First-principles data

Task: estimate the WC result for CdCoSb₄ (P2₁/c).
Answer: calculated electronic band gap 0.00 eV

Q: What does PBE0@PBE give for a 2D sheet of ordered GaSe₀.₅S₀.₅ (R3m) (1L)?
A: The calculated electronic band gap is 3.83 eV.

Q: What does DFT-LDA give for SnTiSr₂O₆ (I4/m) (remark: doubtful: it includes the strain energy of another functional's geometry)?
A: The energy relative to the composition-weighted average of SrTiO₃ and SrSnO₃ in their I4/mcm forms is 4.210 meV atom⁻¹.

Q: What does RPBE give for cubic AlPt₃ (111) (8.9 Å thick layer)?
A: The workfunction is 5.00 eV.

Task: estimate the GGA-PBE result for pseudobrookite-type magnesium dititanate.
Answer: mean atomic volume 11.6 A^3/atom
As measured, MgTi2O5 (Cmcm) has a volume of 11.37 Å³/atom (diffraction).

Q: What does PET-OMat-S (machine-learned potential) give for Al₃Ag (010) (R3̄m) (4.3 Å thick layer)?
A: The surface energy γ is 0.89 J m⁻².

Q: What does r²SCAN give for the (11-20) surface of CuPt-ordered GaAlAs2 (R3m) (8.1 Å film)?
A: The electron affinity (EA) is 4.04 eV.

Q: What does WC give for a neutral O vacancy in MnHfO3 (R3c) (40-atom cell)?
A: The total spin moment per cell is 0.000 μB and the largest local spin magnetic moment μ_spin is 4.277 μB.

Q: What does SevenNet-0 (machine-learned potential) give for Zn(In) in chalcopyrite copper indium diselenide (substitution level 1/8)?
A: The substitution energy E_sub is -0.09 eV.

Q: What does r²SCAN give for AgCd₇ (Fm3̄m)?
A: The mean atomic volume is 20.8 A^3/atom.

Task: estimate the GGA-PBE result for TiHfPbSrO₆ (I4̄) (remark: doubtful: the cell and its end members may not have kept one structure).
Answer: energy relative to the composition-weighted average of Sr₂HfTiO₆ and Pb₂HfTiO₆ in their I4/m forms -0.837 meV atom⁻¹

Task: estimate the GGA-PBE result for PbMgSSe (R3m).
Answer: calculated largest eigenvalue gap in the neighborhood of the Fermi level 0.839 eV and calculated energy gap between occupied and unoccupied states 0.839 eV

Q: What does DFT-LDA give for wurtzite germanium carbide (P6₃mc)?
A: The mean atomic volume is 11.7 A^3/atom.

Q: What does GGA-PBE give for the (100) face of ferrous chloride (FeCl₂) (P4₂/mnm) (8.9 Å thick layer) (remark: not the ground state)?
A: The workfunction is 5.68 eV.

Task: estimate the GGA-PBE result for the (001) surface of pyrite-type SnO2 (Pa-3) (10.3 Å film).
Answer: calculated electronic band gap 0.53 eV
As measured, bulk SnO2 (phase not stated) has a band gap of 3.6 eV (macroscopic bulk).

Q: What does GGA-PBEsol give for the (010) surface of TiW4 (Fmmm) (4.5 Å film)?
A: The surface energy γ is 3.27 J m⁻².